Computed values

When C₆H₁₄O₅ (#5) (at a pressure of 3 GPa) is calculated with r2SCAN+D3(BJ), the unit-cell parameter a is 10.35 Å, the lattice parameter b is 7.075 Å, the c is 4.789 Å, the calculated density is 1.647 g cm⁻³, the nearest-neighbor distance averaged over all atoms is 1.049 Å and the shortest H–neighbor distance in the first coordination shell is 0.990 Å. When C6H14O5 (C2) is measured, a = 10.675, b = 7.35, c = 5.197 Å (on the paper's own axes). When α-SnO (P4/nmm) (+3.6% shear strain between [001] and [110]) is calculated with LDA (remark: doubtful: the gap is so narrow that the bands may be crossed or inverted), the computed lowest direct bandgap is 1.921 eV. In experiments on unstrained SnO (P4/nmm), the smallest direct gap is 2.5 eV. When SnGeSe2 (P4/mmm) is calculated with r²SCAN, the stiffness matrix element C44 is 24.08 GPa, the Poisson's ratio (Voigt–Reuss–Hill average) is 0.230, the longitudinal wave velocity of the polycrystalline aggregate is 4.287 km s⁻¹, the polycrystalline shear wave velocity is 2.538 km s⁻¹ and the elastic Debye temperature θD is 286.9 K. When Sb3InTe6 (R3m) is calculated with rev-vdW-DF2, the DOS near EF (about ±0.2 eV) is 0.081 states/eV per atom. We ran r²SCAN on cubic Sn₃Y (remark: doubtful) and found that its DOS near EF (about ±0.2 eV) is 0.467 states/eV per atom and its Fermi-surface average of vF is 7.611 10⁵ m/s. We ran MN15-L on HgPbSe₂ (#26) and found that its electron effective mass is 0.43 m_e. When BaCsI₃ (#63) is calculated with PBEsol0, the computed lowest direct bandgap is 5.492 eV. We ran mBJ on pyrochlore bismuth tin oxide (#227) and found that its computed lowest direct bandgap is 4.214 eV. We ran PBEsol on Co₅USi₃ (#123) ((001) plane strained biaxially by +2.25%) and found that its strain along the (001) plane normal is -4.983 %. We ran PBEsol on Ga₅InAsSb₅ (#156) (+1.2% [0001] uniaxial strain) and found that its cell volume per atom is 28.7 Å3/atom. When Fe2PtNiSi4 (Amm2) is calculated with PET-OMat-S (machine-learned potential), the incompressibility is 178 GPa. When Ca3SnF2 (Cmcm) (at 2 GPa) is calculated with N12-SX, the computed lowest direct bandgap is 1.418 eV. When MnRhPtNi (Pmmm) is calculated with PBEsol, the E_f is -0.17 eV/atom. When Nb₂Mg₃Se₈ (#12) is calculated with HSE06, the computed lowest direct bandgap is 2.182 eV. We ran MVS on CrSbF₆ (#148) and found that its largest local magnetic moment (spin contribution) is 2.886 Bohr magnetons. We ran r²SCAN on post-perovskite magnesium metagermanate ((100) plane strained biaxially by +2%) and found that its cell volume per atom is 9.4 Å3/atom. Experiment gives unstrained MgGeO3 (C2/c) a volume of 10.88 Å³/atom (293 K, diffraction). We ran HSE06 on SrNiO₃ (strontium nickelate) (#186) and found that its computed lowest direct bandgap is 3.260 eV. We ran r2SCAN+rVV10 on NiMnS₂ (#115) and found that its calculated density is 4.605 g cm⁻³, its nearest-neighbor distance averaged over all atoms is 2.182 Å, its unit-cell parameter a is 3.562 Å, its c is 5.051 Å and its ⟨dNN⟩ (Ni site, 4-fold coordination) is 2.182 Å. When ZnAg₂GeSSe₃ (#8) is calculated with HSE06, the E_f is -0.42 eV/atom. We ran vdW-DF-C09 on GaYO₃ (#221) (remark: without LO-TO splitting) and found that its ω_max(Γ) is 736 cm-1. We ran optB88-vdW on PtRh₃Ca₂ (#166) (remark: without LO-TO splitting) and found that its ω_max(Γ) is 257 cm-1. When PdTiSi₂ (#123) is calculated with WC, the DOS near EF (about ±0.2 eV) is 0.472 states/eV per atom and the Fermi-surface average of vF is 4.402 10⁵ m/s. When Al₃Ga₃As₂Sb₄ (#156) (biaxially strained by -2.4% in the (101̄0) plane, cell otherwise fixed) is calculated with LDA, the computed energy gap is 0.00 eV. When InAg₂SbSe₄ (#39) is calculated with PBEsol, the total-energy difference E − E(ordered I4̄) is -12.21 meV per atom. We ran PBEsol on VPSe (#71) ((001) plane strained biaxially by +1.5%) and found that its cell volume per atom is 15.1 Å3/atom. We ran PBEsol+D3(BJ) on Al₄GaN₂As₃ (#119) (remark: doubtful) and found that its mh* (harmonic average over directions) is 0.423 m_e. We ran r²SCAN on NbBaSbO₆ (#149) and found that its E_f is -2.62 eV/atom. When Bi₃Ba₄LiO₁₂ (#229) (lattice parameters set to LiBa₄Ta₃O₁₂ values) is calculated with PBEsol, the strong optical absorption onset E_onset at 10 μm⁻¹ is 2.780 eV, the reflectance R at λ = 589 nm is 18.27 %, the index of refraction at 589 nm is 2.464, the Im(ñ) at 589 nm is 0.244, the index of refraction at 193 nm is 2.546 and the Im(ñ) at 193 nm is 0.863. We ran HSE06 on ordered Hg₀.₄Cd₀.₆Te (#160) (biaxially strained by +2% in the (112̄0) plane, cell otherwise fixed) and found that its nearest-neighbor distance averaged over all atoms is 2.873 Å, its shortest Cd–neighbor distance in the first coordination shell is 2.872 Å and its distance from cadmium to the furthest atom in its first coordination sphere is 2.893 Å. We ran HSE06+D3(BJ) on MoNbSe₄ (#164) (remark: doubtful: it includes the strain energy of another functional's geometry) and found that its E_f is -0.83 eV/atom. We ran r²SCAN on NaCl-type gallium monotelluride (-0.5% [110] uniaxial strain) and found that its calculated density is 6.524 g cm⁻³, its nearest-neighbor distance averaged over all atoms is 2.925 Å, its shortest Ga–neighbor distance in the first coordination shell is 2.925 Å, its distance from gallium to the furthest atom in its first coordination sphere is 2.935 Å and its average lateral strain is 0.158 %. Measurements on unstrained GaTe (monoclinic, C2/m) find a density of 5.44 g/cm³. We ran LDA on MoClI₃ (#186) and found that its largest local magnetic moment (spin contribution) is 1.399 Bohr magnetons.